Computed values

LiGaF3 [P-1, #2], temperature: 300 / DFT-r2SCAN / lattice contribution to the thermal conductivity at room temperature, maximized over direction (Boltzmann equation, r2SCAN functional): 2.48 W/m·K / 300 K lattice thermal conductivity (LTC) in the lowest-κ direction from r2SCAN Boltzmann transport calculations: 1.76 W/m·K / ratio of κ_L in the most conductive direction to that in the least conductive at room temperature (Boltzmann transport, r²SCAN): 1.41 / mean κ_lat at room temperature with no phonon–isotope scattering (r2SCAN phonon BTE): 2.22 W/m·K / mean relative phonon linewidth at room temperature (BTE, r2SCAN): 6.7 % / fraction of the phonon thermal conductivity carried by interband tunneling at room temperature (r2SCAN BTE): 20 %
Sc6TlPbC2 [Fm-3m] / isotropic Eliashberg theory in r2SCAN / r2SCAN-based critical temperature within the isotropic Migdal–Eliashberg formalism: 0.0 K
K2TeSe2 [Immm] / r2SCAN+rVV10 / crystal density: 3.97 g/cc / cohesive energy: 2.91 eV per atom
NaSrCu2P2 [P-6m2] / DFT-r2SCAN / cell volume per atom: 20 Å3/atom
Sm2ThAlC [P4/mmm] / PBEsol, Reuss's bound at 300 K / Reuss-averaged bulk modulus at room temperature (PBEsol): 80 GPa
CsHg(CO3)F [P-6, #174] / DFT-r2SCAN / crystal density: 5.70 g/cc / formation energy ΔE_cp relative to the most competing phases: -48 meV/atom / cohesive energy: 4.20 eV per atom
MgCuSb [Pnma, #62], no spin / r2SCAN+rVV10 / ΔE_f: -0.2 eV per atom
TaNb3B4O16 [P-4m2, #115], temperature: 300, grain: 20 / Boltzmann equation in r2SCAN / mean κ_lat at room temperature obtained by solving the phonon Boltzmann equation with r2SCAN force constants: 34.72 W/m·K / 300 K lattice thermal conductivity (LTC) in the lowest-κ direction from r2SCAN Boltzmann transport calculations: 31.20 W/m·K / ratio of κ_L in the most conductive direction to that in the least conductive at room temperature (Boltzmann transport, r²SCAN): 1.34 / mean relative phonon linewidth at room temperature (BTE, r2SCAN): 0.6 % / fraction of the phonon thermal conductivity carried by interband tunneling at room temperature (r2SCAN BTE): 2 % / r2SCAN lattice thermal conductivity at room temperature for a grain size of 20 nm: 8.0 W/m·K
ThRuSi2 [Cmcm, #63] / DFT-r2SCAN / cell volume per atom: 19 Å3/atom
La3Th [P4/mmm, #123] / r2SCAN+rVV10 / ΔE_f: 0.0 eV per atom
SrHf3S6 [C2/m, #12], wavelength: 633, thickness: 10 / DFT-PBEsol / CIELAB yellow-blue coordinate b*: -12 / metric chroma (C*): 17 / solar absorptivity of a planar surface: 62 % / daylight transmittance at a film thickness of 10 nm: 71 % / photon-energy span of the hyperbolic band: 1.03 eV / reflectance contrast between polarisations at 633 nm: 9 points
Li5AgAs2 [P-6m2] / DFT-HSE06 / cell volume per atom: 17 Å3/atom
Pt2HfAl [P63/mmc] / DFT-PBEsol / logarithmic average phonon frequency ω_log: 15.4 meV / electron–phonon coupling constant times mean square phonon energy: 131 meV²
PbAl3Te4 [P-3m1, #164] / r2SCAN+rVV10 / calculated E_gap: 0.1 eV
AcCuO3 [Pm-3m] / DFT-r2SCAN / maximum magnetic moment on an individual atom: 0.66 Bohr magnetons / net magnetization: 0.00 T / magnitude of the spin polarisation of the Fermi-level density of states: 0.0 % / ferromagnetic stabilization energy relative to the lowest competing magnetic order: -42.6 meV per magnetic atom
In3AsSe3 [Cmc21, #36] / r2SCAN+rVV10 / conduction-band density of states effective mass: 0.13 m₀ / lightest principal electron mass: 0.12 m₀ / electron effective mass in the heaviest direction: 0.17 m₀ / interband spacing to the next-higher band at the electron band edge: 1.07 eV / m*_DOS,h: 0.85 m₀ / hole effective mass in the lightest direction: 0.22 m₀
ZrSn2S6 [C2/m, #12] / r2SCAN+rVV10 / lowest optical phonon frequency: 40 cm⁻¹ / top of the phonon spectrum at Γ with the LO–TO correction applied: 356 cm⁻¹
Ag2TeO3 [P21/c, #14], compare: mixture / DFT (LDA) / volume in the local-density approximation: 13.98 Å3/atom / energy of formation ΔE_f (DFT-LDA): -0.690 eV per atom; vs experiment: volume 15.13 Å³/atom (diffraction)
Ca(ClO2)2 [C2/m, #12] / r2SCAN+rVV10 (remark: without LO-TO splitting) / highest phonon wavenumber at q = 0 (without LO–TO splitting): 868 cm⁻¹
Pd3CdTlPb [P-6m2, #187] / DFT-r2SCAN / ΔE_f: -0.3 eV per atom
TiNbC2 [R-3m, #166] / DFT-PBEsol / crystal density: 6.53 g/cc / electronic density of states at the Fermi level N(E_F): 0.31 per eV per atom
Zr5InSb2 [I4/mcm, #140] / r2SCAN+rVV10 / largest principal value of ω_p: 3.85 eV / plasma frequency anisotropy ω_p,max/ω_p,mid: 2.3
Cs2(N3)Cl [I4/mmm, #139] / DD-RSH-CAM with spin-orbit coupling / calculated bandgap difference (lowest direct − fundamental, DD-RSH-CAM): 0.00 eV
Ge2Se3Cl2 [Amm2] / rev-vdW-DF2 / magnetic moment: 0.0 μB/atom